Computed values

Within PET-MAD-S 1.6 (machine-learned potential), neutral Si_Pt (site 3 of 3) in IrPt3Si4 in Pm (32-site supercell, all Δμ = 0 relative to the elemental phases) is found to have an E_form of 2.95 eV.
PtPdSi in C2/m was studied in SevenNet-l3i5 (machine-learned potential) (remark: doubtful), where its minimum optical phonon frequency ω_min at the Γ point (imaginary modes negative) equals 81.12 1/cm.
An ultrathin sheet of SnSSe in P6_3mc (number of layers: 1) was studied in optB86b-vdW, where its theoretical E_gap equals 0.90 eV. Experimentally, SnSSe (alloy, P-3m1) has a band gap of 1.59 eV (nanostructure, diffuse reflectance).
The (001) surface of NiO in Fm-3m (6.1 Å film) was studied in DFT (PBE) (remark: doubtful), where its average DOS within approximately ±0.2 eV of the Fermi level equals 0.970 states/eV per atom.
Within DFT (PBEsol), PtPb4 in Ccce is found to have a lattice constant a of 6.675 Å, a cell parameter along the b axis of 12.12 Å, a lattice constant c of 6.672 Å, a ρ of 12.60 g/cc, a mean nearest-neighbor separation of 2.881 Å and a separation of the closest pair of atoms of 2.881 Å.
Within DFT (PBEsol), BaSr3Al2Nb2O12 in I4mm is found to have a volume of 12.1 A^3/atom.
A (010) film of ZrO2 (about 8 Å thick, with Sn for the outermost Zr) was studied in DFT (PBE), where its ionization energy equals 5.84 eV.
An ultrathin sheet of ZrSn2S3Se3 in Cm (number of layers: 1) was studied in PBE0@PBE, where its theoretical direct gap Eg,dir equals 2.378 eV.
Fe4Co2NiPd in Pmma was studied in MS2, where its net magnetic moment μ equals 1.93 μB per atom.
the cubic germanium(II) telluride (100) surface (thickness t = 12.0 Å) was studied in r2SCAN meta-GGA (remark: doubtful: it includes the strain energy of another functional's geometry), where its surface energy per unit area equals 0.13 J m⁻².
Cd5S2Se2Te in I-4m2 was studied in DFT (PBEsol) (remark: without LO-TO splitting), where its ω_max(Γ) equals 266 1/cm.
An ultrathin sheet of SnPt2S3Se3 in Cm (number of layers: 1) was studied in SCAN, where its theoretical E_gap equals 1.35 eV.
Within r2SCAN meta-GGA, the (100) surface of HfTiGe2Si2 in C2 (4.4 Å film) (remark: doubtful: it includes the strain energy of another functional's geometry) is found to have a surface energy per unit area of 1.30 J m⁻².
A (001) film of AgCl (about 11 Å thick, with Na for the outermost Ag) was studied in SCAN, where its electron affinity χ equals 2.75 eV.
Within DFT (PBE), Pb substituting for In in InAl2P2As in P3m1 (1 in 4) (remark: doubtful: the moment doesn't fit the electron count, so bands are partly filled on this k-mesh) is found to have a net spin magnetic moment per cell of 0.570 μB and a largest on-site spin moment of 0.064 μB.
Within HSE06@PBE, Al4SbAs3 in P-43m is found to have a theoretical E_gap of 1.34 eV.
The (11-20) surface of wurtzite InN in P63mc (7.2 Å film) was studied in DFT (PBE), where its electron affinity χ equals 4.83 eV. Experiment gives InN (P63mc) an electron affinity of 5.8 eV.
Within DFT-LDA, Au2Hg6S3O in Pmm2 (remark: doubtful: it includes the strain energy of another functional's geometry) is found to have an excess enthalpy over a mechanical mixture of Pmma AuHg3O2 and Pmma AuHg3S2 of 9.077 meV/atom.
Within DFT (PBEsol), the (10-10) surface of NiAs-type IrSn in P63/mmc (3.5 Å film) is found to have an average DOS within approximately ±0.2 eV of the Fermi level of 1.050 states/eV per atom.
the NbRu2Ti (110) surface in Fm-3m (thickness t = 6.6 Å) was studied in DFT (PBEsol), where its surface energy per unit area equals 2.46 J m⁻².
Cl_Se (next to 3 Hf) in HfTiSe4 in P-3m1 (Cl doping level: 25%) was studied in rev-vdW-DF2, where its average DOS within approximately ±0.4 eV of the Fermi level equals 0.453 states/eV per atom.
HfZrSi2O8 in I-4m2 was studied in r2SCAN meta-GGA (remark: doubtful: it includes the strain energy of another functional's geometry), where its ΔHf equals -3.49 eV/atom.
Within optB88-vdW, an ultrathin sheet of 3R-molybdenum(IV) selenide (3L) (remark: doubtful) is found to have an electron affinity χ of 4.13 eV.
the HfZr2N3 (110) surface in I4/mmm (thickness t = 6.8 Å) was studied in DFT (PBE) (remark: doubtful: it includes the strain energy of another functional's geometry), where its surface energy per unit area equals 1.44 J m⁻².